First-principles data

[PBE] Al2Cu3Ru3 in R-3m, neutral antisite Ru on the Cu sublattice (next to 2 Cu and 6 Ru), 32-atom cell, from the pure elements (remark: doubtful: it includes the strain energy of another functional's geometry): energy of formation = 0.86 eV
[HSE06@PBE] NaNO2 in Imm2, (010) surface, 10.8 Å film: calculated band gap E_g = 3.90 eV [observed: bulk NaNO2 (Imm2): optical gap 3.14 eV (single crystal, 298 K, approximate, optical absorption edge)]
[rev-vdW-DF2] Hf4ZrTi3S16 in P-3m1 (remark: doubtful: it includes the strain energy of another functional's geometry): mixing enthalpy with respect to P-3m1 HfZrS4 and P-3m1 HfTiS4 = 1.769 meV/atom
[PET-MAD-S 1.6+D3(BJ) (machine-learned potential)] MoNbReS6 in Cm: minimum optical phonon frequency ω_min at the Γ point (imaginary modes negative) = 109.0 1/cm
[PW91] GeMgSbY2 in Pmc21 (remark: doubtful: it includes the strain energy of another functional's geometry): mixing enthalpy with respect to P4/mbm MgY2Ge2 and P4/mbm MgY2Sb2 = 60.01 meV/atom
[PBE] chalcopyrite AgAlSe2: unit-cell edge length a = 6.028 Å, lattice parameter c = 11.12 Å, crystal density = 4.811 g/cc, avg. NN distance r_NN = 2.488 Å, separation of the closest pair of atoms = 2.425 Å [observed: a = 5.968 Å, density 5.07 g/cm³ (chalcopyrite, X-ray)]
[PBE] MgO4Zn3 in P3m1: calculated largest E_g near the Fermi energy = 1.218 eV, calculated occupied-unoccupied gap = 1.218 eV [observed: MgO4Zn3 (alloy, P63mc): band gap 3.83 eV (film, optical absorption)]
[PBE] wurtzite MgTe in P63mc, (11-20) surface, 13.8 Å film: calculated minimum direct band gap = 2.564 eV [observed: bulk MgTe (β, wurtzite, P63mc): band gap 3.49 eV (direct)]
[r2SCAN] (001) FeNi surface in C2/m, 12.8 Å film: electronic density of states near the Fermi level (within about 0.2 eV) = 0.689 states/eV per atom, near-E_F spin polarization = -59.32 %, maximum local spin moment = 3.109 μ_B
[PBE] MoN in P63/mmc, substitutional S impurity at the N site, 1 in 16: unit-cell edge length a = 2.889 Å, lattice parameter c = 11.50 Å, average distance from the impurity site to the 6 nearest atoms = 2.319 Å, ΔV_atom/V_atom = 2.849 %
[r2SCAN+D3(BJ)] NbS4Sn in P2/m, 2D form, 1 layer: electronic density of states near the Fermi level (within about 0.2 eV) = 0.432 states/eV per atom
[PBE] Zn2SSe in P3m1, neutral Zn vacancy (site 4 of 6), 48-atom cell: calculated largest E_g near the Fermi energy = 1.576 eV, calculated occupied-unoccupied gap = 0.000 eV
[PBEsol] (001) GeO4Sn surface in P21/c, 7.6 Å film: calculated minimum direct band gap = 1.025 eV
[LDA] (11-20) Al2AsP surface in R3m, 7.9 Å film: E_vac − E_VBM = 5.72 eV
[MACE-MPA-0 (machine-learned potential)] Pb5S2Se2Sn3Te4 in P1: aggregate shear-wave velocity V_S = 1.473 km s⁻¹, Debye temperature Θ_D from the average sound velocity = 155.1 K
[PBE] Ca2CdHgS4 in P3m1: unit-cell edge length a = 4.352 Å, lattice parameter c = 14.08 Å
[r2SCAN] (11-20) C2NTa6 surface in P312, 8.1 Å film: specific surface energy = 3.69 J/m²
[MACE-MPA-0 (machine-learned potential)] C54 Si2Ti: cell volume per atom = 14.0 Å3/atom [observed: volume 14.14 Å³/atom (diffraction)]
[revTPSS] AgAu2Li in F222 (remark: doubtful: it includes the strain energy of another functional's geometry): mixing enthalpy with respect to I4/mmm LiAg3 and I4/mmm LiAu3 = -28.34 meV/atom
[HSE06@PBE] Zn2SeTe in P3m1, (11-20) surface, 8.3 Å film: calculated band gap E_g = 2.79 eV [observed: bulk ZnSe0.5Te0.5 (alloy, F-43m): band gap 2.12 eV]
[PBEsol] CNb2S MAX phase, neutral C monovacancy, 32-atom cell: average outward displacement of the defect's nearest neighbors = -0.029 Å, largest atomic shift in the host crystal = 0.057 Å
[rVV10] SnO in Pmn21, sheet, 4 layers: energy of cleavage = 0.42 J/m²
[PBE+D3(BJ)] PtS4Sn in C2/m, 2D form, 3 layers: electron affinity (EA) = 5.11 eV
[MACE-MPA-0 (machine-learned potential)] BiNa6Sb in P-6m2, neutral interstitial O atom, 24-atom cell, from the pure elements: energy of formation = -2.63 eV
[LDA] NbSe4W in Cm, 2D form, 1 layer: electronic density of states near the Fermi level (within about 0.2 eV) = 0.536 states/eV per atom
[MACE-MPA-0 (machine-learned potential)] NaAuTe in P63/mmc, I substituting for Te, 1 in 8: energy of substitution = -0.03 eV
[PBE+D3(BJ)] Mo3NbS8 in P-6m2, neutral interstitial H atom, 36-atom cell, from the pure elements: energy of formation = 1.26 eV
[SevenNet-l3i5 (machine-learned potential)] Al4C5HfZr in R3m, substitutional N impurity at the C site (site 4 of 5), 1 in 15: energy of substitution = -3.02 eV
[rev-vdW-DF2] WMoTe4 in P-6m2, I substituting for Te (next to 3 Mo), 1 in 16: unit-cell edge length a = 3.535 Å, lattice parameter c = 14.07 Å, average distance from the impurity site to the 3 nearest atoms = 2.779 Å, ΔV_atom/V_atom = -0.108 %
[PBEsol] (110) As2ScY surface in P4/mmm, 5.6 Å film: work function Φ = 4.02 eV
[HSE06] Pb4SSe3 in P4/mmm, (110) surface, 12.1 Å film (remark: doubtful: the k-points may have missed a band edge, or a crossing of bands): E_vac − E_VBM = 4.73 eV
[HSE06] PbSe, sheet (remark: doubtful): electron affinity (EA) = 4.38 eV